First-principles data

Task: estimate the r²SCAN result for ScTiB4 (P6/mmm).
Answer: density 4.07 g/cm³, energy above competing phases 2 meV/atom, cohesive energy 6.59 eV/atom and states at Fermi level 0.24 per eV per atom

Q: What does HSE give for CdAsP (Pna2_1)?
A: The energy of formation is -0.1 eV/atom.

Task: estimate the r²SCAN result for Ta3SiC (Cmcm).
Answer: energy of formation -0.7 eV/atom

Task: estimate the r²SCAN result for yttrium dititanate (P2_1/c).
Answer: volume 14 Å³/atom
Measurements on Y2Ti2O7 (Fd-3m) find a volume of 11.70 Å³/atom (293 K, diffraction).